formula; symmetry; system; theory; remark; result; lab value
Lu-Cu-In compound Lu2Cu2In; P4/mbm, No. 127; (100) surface, 10.9 Å thick film; HSE06; doubtful: it includes the strain energy of another functional's geometry; surface energy 1.37 J/m2; -
Hf3Rh2In3; P-62m; Pt substituting for Rh, 1 in 6; GAM; doubtful; density of states within about 0.4 eV of the Fermi level 0.596 states/eV per atom; -
Zr6CuAs2 (zirconium copper arsenide); -; slab model of the (10-10) surface, thickness t ≈ 13 Å (ordered-cell indices), Nb substitution at the outermost Zr sites; r2SCAN; doubtful; work function 3.69 eV; -
Cs2TaI6 (cesium tantalum iodide); Fm-3m, No. 225; selenium at the iodine position (Se_{I}), 1 in every 24 substituted; r2SCAN; -; density of states within about 0.4 eV of the Fermi level 0.667 states/eV per atom; -
CdZn2Se3; P21/m; sheet, 2 layers; LDA; -; ionization potential 6.11 eV; -
Al6AsSb5; C2, No. 5; -; PBEsol; -; "hole mass (harmonic mean over directions) 0.204 m_e; shear modulus (Hill average) 30.36 GPa; Young's modulus (Hill average) 77.20 GPa; Poisson's ratio (Hill average) 0.271; Vickers hardness (empirical estimate) 4.584 GPa"; -
Mg-Hf-Sn compound MgHfSn2; R-3m, No. 166; (11-20) surface, 8.3 Å thick film; MACE-MPA-0 (machine-learned potential); -; surface energy 0.79 J/m2; -
ordered TiPdNiIn0.5Al0.5; P-4m2, No. 115; lithium at the palladium position (Li_{Pd}), 1 in every 8 substituted; HSE06; doubtful: it includes the strain energy of another functional's geometry; substitution energy 1.30 eV; -
MgHf2S4 (magnesium hafnium sulfide); C2/m, No. 12; -; BLYP; doubtful: it includes the strain energy of another functional's geometry; formation energy -1.49 eV/atom; -
LiSr3Be3B3O9F4; R3m, No. 160; chlorine at the fluorine position (Cl_{F}) (3-fold site), 1 in every 8 substituted; SevenNet-0 (machine-learned potential); -; substitution energy 3.66 eV; -
Ba-Mg-Ga compound BaMgGa3; I-4m2, No. 119; -; PET-OMAD-S (machine-learned potential); -; volume 23.1 Å³/atom; -
Cu-Al compound Cu4Al3; R3m, No. 160; (11-20) surface, 4.1 Å thick film; r2SCAN; -; surface energy 1.40 J/m2; -
Hf3TaNb3C7 (hafnium tantalum niobium carbide); Cm, No. 8; neutral carbon vacancy (V_{C}) (site 7 of 7), 42-atom cell, μ_i = μ_i(pure element); PBEsol; -; formation energy -0.07 eV; -
Pt-Ni-Cu compound PtNiCu2; I-4m2, No. 119; cobalt at the copper position (Co_{Cu}) (site 1 of 2), dopant: Co, 25%; MN15-L; doubtful: the average over energy may be far from the value at the Fermi level itself, and can even change the other way; density of states within about 0.4 eV of the Fermi level 0.895 states/eV per atom; -
Ru-Pt compound Ru5Pt3; Cmm2, No. 35; neutral platinum vacancy (V_{Pt}) (site 2 of 2), in the ruthenium-rich limit, using a cell of 32 atoms; SevenNet-l3i5 (machine-learned potential); -; formation energy 1.32 eV; -
NbV2C2; R-3m; (11-20) surface, 10.5 Å film; LDA; -; density of states within about 0.2 eV of the Fermi level 0.617 states/eV per atom; -
ordered Ba0.5Sr0.5Mg2; F-43m, No. 216; neutral strontium self-interstitial (Sr_{i}), simulation box of 24 atoms; HSE06; -; density of states within about 0.4 eV of the Fermi level 0.649 states/eV per atom; -
W-Pd compound WPd4; I4/m, No. 87; (001) surface, 3.8 Å thick film; PBEsol; -; density of states within about 0.2 eV of the Fermi level 1.011 states/eV per atom; -
LiCuGa2Se4 (lithium copper gallium selenide); I-42m, No. 121; -; PET-MAD-S 1.6 (machine-learned potential); -; volume 22.4 Å³/atom; -
Ta2O5; C2/m; -; PBEsol; doubtful: two programs disagree under PBEsol; volume 17.9 Å³/atom; Ta2O5 (Pmmm): volume 12.73 Å³/atom (diffraction)
MnFe2ZnN (manganese iron zinc nitride); P4/mmm, No. 123; cadmium at the iron position (Cd_{Fe}), 1 in every 12 substituted; SevenNet-l3i5 (machine-learned potential); -; substitution energy 2.01 eV; -
LaTiGe; P4/nmm; (100) surface, 8.2 Å film; HSE12s; doubtful: it includes the strain energy of another functional's geometry; surface energy 1.23 J/m2; -
silicon ditelluride; P2_1/c, No. 14; two-dimensional crystal, 1 ML; HSE03; -; ionization potential 5.47 eV; -
Mg2HfPt3; P-3m1; (10-10) surface, 7.9 Å film; HSE06; -; work function 3.81 eV; -
V-Cr compound V4Cr3; Cm, No. 8; -; PBEsol; without LO-TO splitting; highest zone-center phonon 323 cm-1; -
FrCs2NbO4; I-42m; -; HSE06; -; "density 5.026 g/cm³; mean distance to the nearest neighbour 2.309 Å; lattice constant a 7.232 Å; lattice constant c 8.159 Å; mean distance from Cs to its 4 nearest neighbours 2.930 Å"; -
tin ditelluride; P-3m1, No. 164; (10-11) surface, 9.3 Å thick film; rev-vdW-DF2; -; computed band gap 0.00 eV; -
Au2Cu; I4/mmm; (001) surface, 11.4 Å film; r2SCAN+rVV10; doubtful; density of states within about 0.2 eV of the Fermi level 0.244 states/eV per atom; -
nickel(II) chloride; P6_3mc, No. 186; antimony at the nickel position (Sb_{Ni}), 1 in every 18 substituted; vdW-DF-cx+U; -; "net spin moment of the cell 33 μB; largest spin moment on one atom 1.661 μB"; -
SrReF6; Fm-3m; (001) surface, 13.0 Å film; HISS; -; ionization potential 7.65 eV; -
Mo2VO6 (molybdenum vanadium oxide); P4_2/mnm, No. 136; (001) surface, 16.6 Å thick film; r2SCAN; doubtful: the cell's symmetry or starting geometry may have kept it from a lower structure; surface energy 1.48 J/m2; -
BaIrPdO6; P312; (11-20) surface, 10.5 Å film; BEEF-vdW; -; magnetic moment 0.00 μB/atom; -